- In2Se3 in No. 9: r²SCAN+rVV10 gap slope with pressure -15.1 meV/GPa, calculated gap slope with log volume 0.42 eV, calculated least direct gap slope with log volume 0.42 eV, hydrostatic bulk modulus 28.0 GPa [observed: In2Se3 (beta' (monoclinic, layered), C2/m): bulk modulus 41.7 GPa (powder, synchrotron XRD in diamond anvil cell)]
- CuN3 in No. 141: r²SCAN+rVV10 gap slope with pressure -85.1 meV/GPa, calculated gap slope with log volume 1.87 eV, calculated least direct gap slope with log volume 1.87 eV, hydrostatic bulk modulus 21.9 GPa [observed: CuN3 (I41/a): bulk modulus 23 GPa]
- C22H16N2 in No. 2: r²SCAN+rVV10 gap slope with pressure -138 meV/GPa, calculated gap slope with log volume 1.45 eV, calculated least direct gap slope with log volume 0.87 eV, hydrostatic bulk modulus 10.5 GPa
- C14H9IN2 in P-1: r²SCAN+rVV10 gap slope with pressure -87.4 meV/GPa, calculated gap slope with log volume 1.01 eV, calculated least direct gap slope with log volume 1.78 eV, hydrostatic bulk modulus 11.5 GPa
- shandite Co3InSnS2: r2SCAN meta-GGA gap slope with pressure -10.1 meV/GPa, calculated gap slope with log volume 1.13 eV, calculated least direct gap slope with log volume -0.15 eV, hydrostatic bulk modulus 112 GPa
- YBiWO6 in P-31c: r2SCAN meta-GGA gap slope with pressure -40.1 meV/GPa, calculated gap slope with log volume 4.82 eV, hydrostatic bulk modulus 120 GPa
- Sc2IrO6 in No. 136: r2SCAN meta-GGA gap slope with pressure -5.5 meV/GPa, calculated gap slope with log volume 1.06 eV, calculated least direct gap slope with log volume 0.91 eV, log moment slope with log volume 0.23, hydrostatic bulk modulus 194 GPa
- Mg2GeS4 in No. 121: r2SCAN meta-GGA gap slope with pressure 9.0 meV/GPa, calculated gap slope with log volume -0.33 eV, calculated least direct gap slope with log volume -1.82 eV, hydrostatic bulk modulus 36.2 GPa